Simulation summary

Crystal & Space group & Functional & Result & lab value \\
\hline
KZn3C4O12 & #155 & r2SCAN meta-GGA & shortest C–O bond length 1.27 angstrom; shortest Zn–O bond length 2.01 angstrom; shortest K–O bond length 2.57 angstrom & - \\
potassium protactinium fluoride K3PaF8 & #139 & r2SCAN meta-GGA & E_hull 0.0 meV atom⁻¹; cohesive energy 5.00 eV/atom; ρ 4.03 g/cm3; formation energy E_f calculated with spin–orbit coupling (SOC) -3.675 eV/atom & - \\
barium nickel arsenide Ba2NiAs2 & #12 & r2SCAN+rVV10 & volume-specific absorption cross-section σ_abs/V of a small sphere in H₂O (400–700 nm) 19 μm²/μm³; volume-specific absorption cross-section σ_abs/V of a small sphere in H₂O (700–1350 nm) 5.9 μm²/μm³ & - \\
K3LiSe2O8 & #164 & r2SCAN meta-GGA & electron effective mass in the ab plane 0.61 m₀; conduction-band effective mass along c 0.71 m₀ & - \\
arsenic monosulfide (AsS) & #19 & r2SCAN+rVV10 & pressure coefficient of the band gap dE_g/dP -130 meV/GPa; computed volumetric deformation potential of the energy gap 1.13 eV; computed volume deformation potential of the minimum direct band gap 0.75 eV; bulk modulus −V(∂P/∂V) 8.7 GPa & AsS (P21/c): bulk modulus = 8.1 GPa (energy-dispersive X-ray diffraction) \\
yttrium iridium chloride Y6IrCl10 & #2 & r2SCAN+rVV10 & number of 4d electrons per yttrium atom in filled states 1.7; occupied Y 4d band centre relative to E_F -3.59 eV; number of 5d electrons per iridium atom in filled states 7.8; occupied Ir 5d band centre relative to E_F -3.27 eV; number of 3p electrons per chlorine atom in filled states 5.4; occupied Cl 3p band centre relative to E_F -6.08 eV & - \\
scandium zirconium gallium nitride Sc2ZrGaN & #123 & r2SCAN meta-GGA & average Bader charge of Sc 1.45 e; average Bader charge of Zr 1.27 e; average Bader charge of Ga -2.09 e; average Bader charge of N -2.09 e & - \\
Sc-Au-Ga compound ScAuGa2 & #63 & r2SCAN meta-GGA & C44 36.1 GPa; C55 69.1 GPa; C66 30.0 GPa & - \\
Cr2O13P3 & #14 & HSE06 hybrid DFT & computed band gap 0.0 eV & - \\
W-Fe-Zn compound WFe2Zn & #225 & r2SCAN meta-GGA & C11 260 GPa; C12 142 GPa; C44 145 GPa & - \\
cesium gadolinium oxide CsGdO2 & #166 & r2SCAN shifted to the HSE06 gap & ordinary refractive index at 589 nm 1.99; n_c(589 nm) 1.93 & - \\
strontium magnesium iridium germanide Sr2MgIr4Ge3 & #115 & r2SCAN meta-GGA & mean imaginary dielectric constant ε₂ due to interband transitions at wavelengths of 800 to 2500 nm 31 & - \\
Cu6GeTaS8 & P63mc & r2SCAN meta-GGA & ρλ figure of merit along the worst transport axis 62.6 ×10⁻¹⁶ Ω m² & - \\
Sr-Mg-Pd-Ga compound SrMgPd2Ga & #119 & r2SCAN meta-GGA & mean atomic volume 21 Å^3/atom & - \\
Rb-K-Ga compound RbKGa3 & #139 & r2SCAN meta-GGA & n-type DOS effective mass 0.79 m₀; conduction band effective density of states N_c at 300 K 1.8e+19 cm⁻³; splitting between the lowest and second-lowest conduction bands 0.65 eV; hole eff. mass 0.96 m₀; density of states effective mass of holes 3.3 m₀; VB effective density of states at 300 K 1.5e+20 cm⁻³ & - \\
cobalt iridium sulfide Co4IrS8 & #12 & r2SCAN meta-GGA & C44 76.7 GPa; C55 55.8 GPa; C66 57.2 GPa; C15 1.3 GPa; C25 0.8 GPa; C35 4.5 GPa & - \\